Volume, by material and method

Sr2CuO3 (Immm). Experiment gives 14.54 Å³/atom (diffraction). Calculations give 14.19 Å³/atom with PBEsol, 14.88 Å³/atom with PET-OMat-S (machine-learned potential), 14.48 Å³/atom with HSE06, 14.95 Å³/atom with PBE and 14.31 Å³/atom with vdW-DF-cx.

beta-Be(OH)2. In the lab it is 7.36 Å³/atom (5 K, diffraction), 7.39 Å³/atom (245 K, diffraction), 7.38 Å³/atom (diffraction) and 7.38 Å³/atom (diffraction). Calculations give 7.25 Å³/atom with r2SCAN+D3, 7.44 Å³/atom with the RPA on the volume (on PBEsol's orbitals), 7.27 Å³/atom with r²SCAN, 7.15 Å³/atom with r2SCAN+rVV10 and 7.47 Å³/atom with PBE.

monoclinic VBiO4. In the lab it is 12.88 Å³/atom (295 K, diffraction) and 12.93 Å³/atom (4 K, diffraction). Calculations give 12.66 Å³/atom with HSE06, 12.67 Å³/atom with PBE, 12.7 Å³/atom with r²SCAN, 12.76 Å³/atom with SevenNet-0 (machine-learned potential) and 12.58 Å³/atom with PBEsol.

monoclinic Ta6S. Measurements give 17.44 Å³/atom (diffraction). Calculations give 17.51 Å³/atom with r²SCAN.

BaSb2O6 (P-31m). Experiment gives 15.59 Å³/atom (294 K, diffraction). Calculations give 15.86 Å³/atom with PET-OMAD-S (machine-learned potential), 15.64 Å³/atom with LDA, 16.33 Å³/atom with PBE, 16.41 Å³/atom with PET-OMat-S (machine-learned potential) and 15.77 Å³/atom with HSE06.

Bi2Hg3S2Cl8 (C2/m). Measurements give 26.40 Å³/atom (293 K, diffraction). Calculations give 28.57 Å³/atom with PBE, 27.36 Å³/atom with r²SCAN, 27.19 Å³/atom with MS2, 27.92 Å³/atom with HSE06 and 26.41 Å³/atom with PBEsol.

Sr2Nb5O9 (P4/mmm). Measurements give 12.91 Å³/atom (293 K, diffraction). Calculations give 12.86 Å³/atom with r2SCANh, 12.96 Å³/atom with r²SCAN, 12.86 Å³/atom with r2SCAN+rVV10, 13.18 Å³/atom with PBE and 12.76 Å³/atom with PBEsol.

C5H16N2O11S2U (P-1). Experiment gives 8.99 Å³/atom (150 K, diffraction). Calculations give 8.73 Å³/atom with r2SCAN+rVV10.